DFT results

Crystal & Symmetry & Case & Theory & Remark & Result & observed \\
\hline
elpasolite K$_{2}$NaAlF$_{6}$ & - & - & r2SCAN & without LO-TO splitting & highest zone-center phonon 591 cm-1 & highest zone-centre phonon = 590 cm⁻¹ (infrared band) \\
BN & No. 187 & under biaxial strain of +4.5% in the (0001) plane & vdW-DF & - & volume 10 Å³/atom & unstrained BN (F-43m): volume = 5.91 Å³/atom (diffraction) \\
Co$_{3}$NiSi$_{8}$ & No. 166 & -1% axial strain in the [1$\bar{1}$00] direction & PET-OMAD-S (machine-learned potential) & - & volume 13 Å³/atom & - \\
NiGa$_{2}$SnO$_{6}$ & No. 187 & - & CHGNet 0.3.0 (machine-learned potential) & - & volume 12 Å³/atom & - \\
rock-salt SnSe & Fm-3m & on the lattice of PbSe & WC & - & computed band gap 0.0 eV & unstrained SnSe (orthorhombic distorted rocksalt): band gap = 0.9 eV \\
TiPtSi & No. 62 & constrained to the TiNiSi lattice & PBEsol & - & density of states within about 0.4 eV of the Fermi level 0.345 states/eV per atom & - \\
HgSn$_{3}$ & No. 194 & - & PBEsol & doubtful: the k-mesh, or the interpolation on it, may be too coarse & density of states within about 0.2 eV of the Fermi level 0.453 states/eV per atom & - \\
cubic Li$_{2}$S & - & under biaxial strain of -2% in the (001) plane & CHGNet 0.3.0+D3(BJ) (machine-learned potential) & - & energy relative to the unstrained cell 2.330 meV/atom; mean in-plane stress, positive in tension -1.389 GPa & - \\
BaSrHgAs$_{2}$ & No. 156 & +1.5% axial strain in the [1$\bar{1}$00] direction & PBEsol & - & mean transverse strain -0.589 % & - \\
CsGaTe$_{2}$ & No. 15 & under biaxial strain of -2% in the (010) plane & PET-MAD-S 1.6 (machine-learned potential) & - & energy relative to the unstrained cell 3.303 meV/atom; mean in-plane stress, positive in tension -0.685 GPa & - \\
Si8Ge7C & F-43m & +1% biaxial strain in the (001) plane & LDA & - & density of states within about 0.4 eV of the Fermi level 0.081 states/eV per atom; energy relative to the unstrained cell 1.959 meV/atom; mean in-plane stress, positive in tension 1.632 GPa & - \\
TaSi4C5 & R3m & - & PET-MAD-S 1.6 (machine-learned potential) & - & formation energy -0.2 eV/atom & - \\
Sr$_{2}$TaSnO$_{6}$ & No. 225 & - & MACE-MPA-0 (machine-learned potential) & - & bulk modulus 112 GPa & - \\
PtAgCuAl & No. 47 & +0.8% axial strain in the [010] direction & PBEsol & - & volume 14 Å³/atom & - \\
SrFeCu$_{9}$P$_{4}$ & No. 12 & - & PBE & - & magnetic moment 0.1 μB/atom & - \\
CoTi & No. 221 & constrained to the CoAl lattice & WC & doubtful & magnetic moment 0.0 μB/atom & - \\
HfTi$_{3}$O$_{8}$ & No. 21 & - & PBE0 & - & computed band gap 4.5 eV & - \\
Laves phase CsBi2 & Fd-3m & - & r2SCAN & doubtful & density of states within about 0.2 eV of the Fermi level 0.694 states/eV per atom & - \\
NbHg & No. 51 & - & SevenNet-l3i5 (machine-learned potential) & doubtful: it relaxed to a cell whose proportions differ from the given one's by over 8% & lowest optical phonon at the zone centre (negative if imaginary) -38.74 cm⁻¹ & - \\
Ga$_{2}$PAs & No. 115 & - & PBEsol & - & volume 21 Å³/atom & - \\
CaMg2Sb2 & P-3m1 & +0.75% biaxial strain in the (0001) plane & PBEsol & - & strain normal to the (0001) plane -0.503 % & - \\
YAl$_{4}$BN$_{6}$ & No. 156 & - & PBE & doubtful & electron effective mass 0.46 m_e & - \\
WMoO$_{6}$ & - & two-dimensional (2D) nanosheet, biaxial strain ε$_{∥}$ = +0.8% & PBEsol & - & energy relative to the unstrained cell 1.815 meV/atom; mean in-plane stress, positive in tension 2.418 N/m & - \\
InGaAlP$_{3}$ & No. 156 & constrained to the InGaAlAs$_{3}$ lattice & PBEsol & - & shear modulus (Hill average) 38.44 GPa; Young's modulus (Hill average) 89.82 GPa; elastic constant C11 99.81 GPa; elastic constant C12 19.71 GPa; elastic constant C13 13.84 GPa & - \\
GeSb$_{2}$S$_{4}$ & No. 119 & - & PBEsol & - & density 4.703 g/cm³; mean distance to the nearest neighbour 2.678 Å; lattice constant a 5.414 Å; lattice constant c 10.71 Å; mean distance from the S site to its first shell of neighbours 2.699 Å & - \\
ScNiZn & No. 63 & - & PET-OMat-S (machine-learned potential) & - & bulk modulus 104 GPa & - \\
MgZnGe$_{2}$O$_{6}$ & No. 146 & constrained to the MgZnSn$_{2}$O$_{6}$ lattice & PBEsol & - & electron effective mass 0.22 m_e & - \\
Ga3P2Sb & I-4m2 & on the lattice of Ga3As2Sb & PBEsol & - & mean distance to the nearest neighbour 2.491 Å; mean distance from the P site to its 4 nearest neighbours 2.461 Å & - \\
NiPtCuAl & No. 216 & - & PET-OMat-S (machine-learned potential) & - & formation energy -0.5 eV/atom & - \\
MgZnAsCl & No. 156 & P = 4.5 GPa & HSE06 & - & computed smallest direct gap 0.592 eV & - \\
SrNi$_{3}$Pb$_{4}$O$_{12}$ & No. 146 & - & PBE+U & - & lattice constant a 11.36 Å; lattice constant c 7.137 Å & - \\
AlNO4 & I-4 & - & SevenNet-l3i5+D3(BJ) (machine-learned potential) & - & elastic constant C44 25.68 GPa & - \\